formula & space group & case & measured & theory & remark & result \\
\hline
AlF$_{6}$Na$_{3}$ & I4/mmm, #139 & at 5 gigapascals & AlF6Na3 (P21/c) at ambient pressure: volume = 11.79 Å³/atom (295 K, diffraction) & r²SCAN & - & cell volume per atom 12.9 A^3/atom \\
Ti4NbCu3 & P4/mmm & - & - & MACE-MPA-0 (machine-learned potential) & doubtful: it relaxed to a cell whose proportions differ from the given one's by over 8% & lowest Γ-point phonon frequency excluding acoustic modes (imaginary reported as negative) 79.10 1/cm \\